Calculated properties

When Ga2AlP2As (P3m1) is calculated with SG4, the calculated maximum gap around the Fermi energy is 1.126 eV and the calculated HOMO-LUMO energy gap ΔE_HL is 1.126 eV. We ran HSE06 on the point defect Cl_Br in Ba2HFBr2 (P-4m2) (1 in 8) and found that its calculated maximum gap around the Fermi energy is 4.921 eV and its calculated HOMO-LUMO energy gap ΔE_HL is 4.921 eV. When Cd substituting for Y in M'-YTaO4 (P2/c) (1 in 4) is calculated with r2SCAN+rVV10, the calculated maximum gap around the Fermi energy is 4.481 eV and the calculated HOMO-LUMO energy gap ΔE_HL is 0.000 eV. In experiments on YTaO4 (P2/c), the optical gap is 5.1 eV (at an unstated temperature, from absorption and luminescence, on a powder). When the point defect Cd_Na in Na4BeAlSi4O12Cl (I-4) (1 in 8) is calculated with PBEsol0, the calculated maximum gap around the Fermi energy is 3.474 eV, the calculated HOMO-LUMO energy gap ΔE_HL is 2.037 eV, the total spin magnetic moment of the cell is 1 Bohr magnetons and the maximum local spin moment is 0.332 Bohr magnetons. We ran PBEsol on the point defect As_O (4-fold site) in fergusonite lutetium niobate (C2/c) (1 in 16) (remark: doubtful) and found that its calculated maximum gap around the Fermi energy is 1.034 eV. We ran HSE06 on the point defect Cs_Ba in BaW2O6 (C2/m) (1 in 4) (remark: doubtful) and found that its calculated maximum gap around the Fermi energy is 1.859 eV. We ran B3LYP on scheelite-type barium tungstate and found that its calculated maximum gap around the Fermi energy is 6.633 eV and its calculated HOMO-LUMO energy gap ΔE_HL is 6.633 eV. When the point defect P_S in CdZn3S2Se2 (P-4m2) (1 in 8) is calculated with HSE06, the calculated maximum gap around the Fermi energy is 1.956 eV and the calculated HOMO-LUMO energy gap ΔE_HL is 0.000 eV. When vanadium at the germanium position in α-germanium monosulfide (1 in 16) is calculated with DD-RSH-CAM (remark: doubtful), the calculated maximum gap around the Fermi energy is 1.752 eV. Experiment gives undoped GeS (Pnma) a band gap of 1.6 eV. When a neutral Al-on-Ga antisite in GaAl2N3 (P4/nmm) (48-atom cell) is calculated with r2SCANh, the calculated maximum gap around the Fermi energy is 3.832 eV and the calculated HOMO-LUMO energy gap ΔE_HL is 3.832 eV. Measurements on GaAl2N3 (alloy, P63mc) find a band gap of 4.87 eV (film, optical transmittance and reflectance). When the point defect Mg_Al⁰ in MgLuAlO4 (R3m) (28-atom cell) is calculated with r2SCAN+D4, the calculated maximum gap around the Fermi energy is 4.623 eV and the calculated HOMO-LUMO energy gap ΔE_HL is 0.000 eV. We ran r2SCAN0 on the point defect Se_O (6-fold site) in KNaGdTaO5 (P4/nmm) (1 in 20) and found that its calculated maximum gap around the Fermi energy is 5.781 eV, its calculated HOMO-LUMO energy gap ΔE_HL is 5.781 eV, its total spin magnetic moment of the cell is 28 Bohr magnetons and its maximum local spin moment is 6.970 Bohr magnetons. We ran r2SCANh on Cs2AuH5 (I4mm) (remark: doubtful) and found that its calculated maximum gap around the Fermi energy is 2.195 eV. We ran PBEsol on Ga3AlP2Sb2 (C2) and found that its calculated maximum gap around the Fermi energy is 0.890 eV and its calculated HOMO-LUMO energy gap ΔE_HL is 0.890 eV. When the point defect Ge_Ga in a sheet of GaAlSe3 (1 in 6) is calculated with BEEF-vdW, the calculated maximum gap around the Fermi energy is 0.782 eV and the calculated HOMO-LUMO energy gap ΔE_HL is 0.196 eV. When H2CuFe2As2O10 (P-1) is calculated with HSE06 (remark: not the ground state; doubtful), the calculated maximum gap around the Fermi energy is 3.583 eV, the calculated HOMO-LUMO energy gap ΔE_HL is 3.583 eV and the maximum local spin moment is 4.260 Bohr magnetons. We ran HSE06 on Sb substituting for Te in CdHg2Se2Te (Cm) (1 in 6) and found that its calculated maximum gap around the Fermi energy is 0.324 eV and its calculated HOMO-LUMO energy gap ΔE_HL is 0.000 eV. When BeHg3Se2Te2 (Pmm2) is calculated with SCAN0 (remark: doubtful), the calculated maximum gap around the Fermi energy is 0.665 eV and the calculated HOMO-LUMO energy gap ΔE_HL is 0.665 eV. When clinoenstatite-type magnesium metagermanate is calculated with MS0, the calculated maximum gap around the Fermi energy is 3.309 eV and the calculated HOMO-LUMO energy gap ΔE_HL is 3.309 eV. As measured, MgGeO3 (Pbca) has an optical gap of 5.68 eV (polycrystal, 295 K, diffuse reflectance). When a neutral O vacancy (next to 2 Ca, 2 Mg and 2 Zn) in CaMg6ZnO8 (P4/mmm) (32-atom cell) is calculated with DD-r2SCANH (remark: doubtful), the calculated maximum gap around the Fermi energy is 2.842 eV. We ran r2SCAN+D3(BJ) on the point defect In_Mg in magnesium hexafluorotitanate (Fm-3m) (1 in 4) and found that its calculated maximum gap around the Fermi energy is 4.878 eV and its calculated HOMO-LUMO energy gap ΔE_HL is 0.000 eV. We ran HSE06 on the point defect Sn_Ge in B20 RuGe (1 in 16) and found that its calculated maximum gap around the Fermi energy is 0.531 eV and its calculated HOMO-LUMO energy gap ΔE_HL is 0.531 eV. Experimentally, undoped RuGe (B20 cubic, P213) has a band gap of 0.15 eV (ceramic, electrical resistivity). We ran r2SCAN on LiLa2AuO2Se2 (P-4m2) and found that its calculated maximum gap around the Fermi energy is 1.604 eV and its calculated HOMO-LUMO energy gap ΔE_HL is 1.604 eV. We ran HSEsol on Ga3Al3B2P8 (R3m) and found that its calculated maximum gap around the Fermi energy is 1.491 eV and its calculated HOMO-LUMO energy gap ΔE_HL is 1.491 eV.